First-principles data

crystal; space group; system; functional; remark; result; observed
ordered CdSiP₀.₅As₁.₅; C2; Hg_Cd center, 1 in 8; revM11; -; "calculated largest energy gap near the Fermi level 5.737 eV; calculated energy of the lowest unoccupied state relative to the highest occupied state 5.737 eV"; -
La3CrAlS7; P63; Cl substituting for S (site 1 of 3), 1 in 14; hybrid DFT (HSE06); -; "calculated largest energy gap near the Fermi level 0.376 eV; total magnetization of the cell 9 μ_B; largest on-site spin moment 3.924 μ_B"; -
HfZnN₂; P3m1; -; DFT (LDA); -; "calculated largest energy gap near the Fermi level 2.208 eV; calculated energy of the lowest unoccupied state relative to the highest occupied state 2.208 eV"; -
Zn₃Cd₂MgO₆; Pm; Cu_Cd center (site 1 of 2), 1 in 4; HISS; -; "calculated largest energy gap near the Fermi level 2.598 eV; calculated energy of the lowest unoccupied state relative to the highest occupied state 2.598 eV; total magnetization of the cell 1 μ_B; largest on-site spin moment 0.788 μ_B"; -
α-zinc orthovanadate; -; Pb_V center, 1 in 4; hybrid DFT (HSE06); -; "calculated largest energy gap near the Fermi level 2.283 eV; calculated energy of the lowest unoccupied state relative to the highest occupied state 0.000 eV; total magnetization of the cell 1 μ_B; largest on-site spin moment 0.230 μ_B"; undoped Zn3V2O8 (Cmce): band gap 2.96 eV (powder, UV-vis absorption edge with integrating sphere)
CaSc₂O₄ (calcium scandate); I4₁/amd; S_O center, 1 in 16; DFT (LDA); -; "calculated largest energy gap near the Fermi level 2.878 eV; calculated energy of the lowest unoccupied state relative to the highest occupied state 2.878 eV"; -
wurtzite InN; P63mc; Mn substituting for In, 6.25% Mn; hybrid DFT (HSE06); doubtful; calculated largest energy gap near the Fermi level 0.489 eV; undoped InN (P63mc): band gap 0.7 eV (photoluminescence)
CaTiGeO5; C2/c; -; hybrid DFT (HSE06); -; "calculated largest energy gap near the Fermi level 4.479 eV; calculated energy of the lowest unoccupied state relative to the highest occupied state 4.479 eV"; -
t-lanthanum vanadate; -; -; DD-r2SCANH; -; "calculated largest energy gap near the Fermi level 5.448 eV; calculated energy of the lowest unoccupied state relative to the highest occupied state 5.448 eV"; LaVO4 (monoclinic monazite, P21/c): band gap 3.5 eV (powder)
KV₃O₈ (potassium trivanadate); P2₁/m; Li_K center, 1 in 4; r2SCAN0; -; "calculated largest energy gap near the Fermi level 4.445 eV; calculated energy of the lowest unoccupied state relative to the highest occupied state 4.445 eV"; undoped KV3O8 (P21/m): band gap 1.91 eV (powder, diffuse reflectance)
ordered GaSe₀.₅S₀.₅; R3̄m; Cl_S center, 1 in 8; BEEF-vdW; doubtful: the moment doesn't fit the electron count, so bands are partly filled on this k-mesh; "calculated largest energy gap near the Fermi level 0.591 eV; calculated energy of the lowest unoccupied state relative to the highest occupied state 0.000 eV"; -
Cu2ZnGeTe4; I-42m; V substituting for Ge, 1 in 5; r2SCAN+rVV10; doubtful: the moment doesn't fit the electron count, so bands are partly filled on this k-mesh; "calculated largest energy gap near the Fermi level 0.231 eV; calculated energy of the lowest unoccupied state relative to the highest occupied state 0.000 eV"; -
PbPdF₆; R3̄; O_F center, 1 in 24; hybrid DFT (HSE06); doubtful; calculated largest energy gap near the Fermi level 2.934 eV; -
SiO₂ (silicon dioxide); I4̄2d; Ga_Si center, 1 in 16; DFT (PBEsol); -; "calculated largest energy gap near the Fermi level 5.525 eV; calculated energy of the lowest unoccupied state relative to the highest occupied state 0.000 eV"; undoped SiO2 (phase not stated): band gap 9.0 eV (indirect)
MgO₂ (magnesium peroxide); Pa3̄; Ag_Mg center, 1 in 16; hybrid DFT (HSE06); -; "calculated largest energy gap near the Fermi level 3.587 eV; calculated energy of the lowest unoccupied state relative to the highest occupied state 1.309 eV; total magnetization of the cell 1 μ_B; largest on-site spin moment 0.478 μ_B"; MgO2 (Pa-3): optical gap 4.41 eV (nanostructure, UV-Vis absorption)
Na₂B₂Se₇; P1̄; K_Na center, 1 in 8; hybrid DFT (HSE06); doubtful: the cell isn't fully relaxed; "calculated largest energy gap near the Fermi level 2.558 eV; calculated energy of the lowest unoccupied state relative to the highest occupied state 2.558 eV"; -
AgH₄WNS₄; I4̄; As_N center, 1 in 4; DD-PBE0; -; "calculated largest energy gap near the Fermi level 2.827 eV; calculated energy of the lowest unoccupied state relative to the highest occupied state 2.827 eV"; -
AlInBeSe₄; I4̄; -; hybrid DFT (HSE06); -; "calculated largest energy gap near the Fermi level 2.544 eV; calculated energy of the lowest unoccupied state relative to the highest occupied state 2.544 eV"; -
BaSnO3; Imma; Rb substituting for Ba, 1 in 6; TASK; -; "calculated largest energy gap near the Fermi level 2.378 eV; calculated energy of the lowest unoccupied state relative to the highest occupied state 0.000 eV"; undoped BaSnO3 (perovskite, Pm-3m): band gap 3.2 eV
Pb2HfSnO6; R3; -; HLE17; -; "calculated largest energy gap near the Fermi level 3.579 eV; calculated energy of the lowest unoccupied state relative to the highest occupied state 3.579 eV"; -
CsRbCd2Sb2; P-3m1; Bi substituting for Sb, 1 in 8; GW (G₀W₀@r2SCAN); -; "calculated largest energy gap near the Fermi level 0.502 eV; calculated energy of the lowest unoccupied state relative to the highest occupied state 0.502 eV"; -
vacancy-ordered double perovskite Rb2TeI6; P4/mnc; -; sX-LDA; -; "calculated largest energy gap near the Fermi level 1.839 eV; calculated energy of the lowest unoccupied state relative to the highest occupied state 1.839 eV"; optical gap 1.46 eV (300 K, diffuse reflectance)
LaSAt; R-3m; -; B3PW91; -; "calculated largest energy gap near the Fermi level 3.553 eV; calculated energy of the lowest unoccupied state relative to the highest occupied state 3.553 eV"; -
AlSrGeH; P3m1; -; DFT (r2SCAN); -; "calculated largest energy gap near the Fermi level 1.021 eV; calculated energy of the lowest unoccupied state relative to the highest occupied state 1.021 eV"; -
RhCuCa₃O₆; C2/c; -; DFT (r2SCAN); doubtful: the moment doesn't fit the electron count, so bands are partly filled on this k-mesh; "calculated largest energy gap near the Fermi level 2.104 eV; calculated energy of the lowest unoccupied state relative to the highest occupied state 0.000 eV"; -
TlSe-type In₀.₅Ga₀.₅Te; -; -; hybrid DFT (HSE06); -; "calculated largest energy gap near the Fermi level 0.226 eV; calculated energy of the lowest unoccupied state relative to the highest occupied state 0.226 eV"; -
NiMnCa₃O₆; R3̄c; -; DD-PBE0; not the ground state; "calculated largest energy gap near the Fermi level 3.767 eV; calculated energy of the lowest unoccupied state relative to the highest occupied state 3.767 eV; largest on-site spin moment 2.634 μ_B"; ordered moment 2.2 μB (for Mn, neutron powder diffraction)
ordered SiS₁.₅Se₀.₅; Cm; O_S center (site 1 of 3), 16.7% O; HSE06+D3; -; "calculated largest energy gap near the Fermi level 4.021 eV; calculated energy of the lowest unoccupied state relative to the highest occupied state 4.021 eV"; -
Li2MgBr4; Cmmm; Bi substituting for Mg, 1 in 8; hybrid DFT (HSE06); -; "calculated largest energy gap near the Fermi level 3.121 eV; calculated energy of the lowest unoccupied state relative to the highest occupied state 1.303 eV; total magnetization of the cell 1 μ_B"; -
Al₂Bi₂BaO₇; R32; -; r2SCAN+D3(BJ)-ATM; -; "calculated largest energy gap near the Fermi level 3.830 eV; calculated energy of the lowest unoccupied state relative to the highest occupied state 3.830 eV"; -
ZnSiN₂ (zinc silicon nitride); R3m; -; DD-RSH-CAM; -; "calculated largest energy gap near the Fermi level 2.677 eV; calculated energy of the lowest unoccupied state relative to the highest occupied state 2.677 eV"; -
Zn₂ScSbO₆; R3; -; DFT (r2SCAN); -; "calculated largest energy gap near the Fermi level 3.345 eV; calculated energy of the lowest unoccupied state relative to the highest occupied state 3.345 eV"; -